PET-MAD-S 1.6 (machine-learned potential) run on Fr2YInI6 (Fm-3m) finished: volume = 51 Å³ per atom
PBEsol+DMFT run on In2MnSnS4 (I-42m) finished: largest lasting moment of a d shell in the paramagnet = 4.760 μB, largest instantaneous moment of a d shell = 4.785 μB
PET-OMAD-S (machine-learned potential) run on PdZnF6 (R-3) finished: volume = 12 Å³ per atom [experimental value: volume = 12.10 Å³/atom (diffraction)]
GW (G₀W₀@r²SCAN) run on BaSr5Si2O10 (Fmm2), -3.6% biaxial strain in the (001) plane finished: calculated band gap = 5.7 eV
vdW-DF2 run on Hg6Se4TeS (Cm) (remark: doubtful: it includes the strain energy of another functional's geometry) finished: energy of formation = 0.1 eV per atom
CAM-B3LYP run on BeCdSi2P4 (I-4) finished: calculated band gap = 4.8 eV
r²SCAN+D3(BJ) run on Cu2ZnPbS4 (I-42m) finished: density of states within about 0.2 eV of the Fermi level = 0.263 states/eV per atom
DFT (PBEsol) run on LiMgInO3 (Imm2) finished: mean electron mass = 0.31 electron masses